According to DFT (PBE), the (100) surface of Al4BSb5 in Imm2 (4.2 Å film) (remark: doubtful: it includes the strain energy of another functional's geometry) has a surface energy of 0.4 J/m2. According to vdW-DF2, a free-standing 2D crystal of MoO2Br2 in Cc (2L) has an ionization energy of 6.8 eV. According to HSE06@PBE, a rhombohedral GeSe(11-20) slab (film thickness 3.9 Å) has a calculated band gap of 1.5 eV. When bulk GeSe (Pnma) is measured, the band gap is 1.13 eV (single crystal, room-temperature absorption). According to MACE-MPA-0 (machine-learned potential), SrB4S7 in Pmn21 has a shear modulus (Hill average) of 41.70 GPa, a Young's modulus (Hill average) of 103.5 GPa and a Poisson's ratio (Hill average) of 0.241. According to PBE0@PBE, a free-standing 2D crystal of ZrHf2S6 in C2/m (layer count 1) has an ionization energy of 7.2 eV. According to DFT (PBE), a free-standing 2D crystal of ordered Ta0.75Nb0.25S2 (remark: doubtful) has a density of states within about 0.4 eV of the Fermi level of 0.598 states/eV per atom. At the SevenNet-0 (machine-learned potential) level, Bi3Pd4Ba2As in I4mm (remark: doubtful: it relaxed to a cell whose proportions differ from the given one's by over 8%) shows a formation energy of -0.6 eV/atom. According to PET-MAD-S 1.6 (machine-learned potential), SnHgNP in P3m1 has a lowest optical phonon at the zone centre (negative if imaginary) of 45.15 cm⁻¹. At the MACE-MPA-0 (machine-learned potential) level, RbKLa2Mg4O8 in I4/mmm shows a formation energy of -2.5 eV/atom. At the revPBE level, gamma-GeSi2N4 (remark: doubtful: it includes the strain energy of another functional's geometry) shows a formation energy of -0.6 eV/atom. At the PBE+D3 level, the neutral As vacancy (V_{As}) in Al2GaPAs2 in Imm2 (30-site supercell, all Δμ = 0 relative to the elemental phases) (remark: doubtful: it includes the strain energy of another functional's geometry) shows a formation energy of 4.0 eV. According to DFT (PBE), the (110) surface of Mg3ZnO4 in P4/mmm (6.4 Å film) has an electron affinity of 2.6 eV.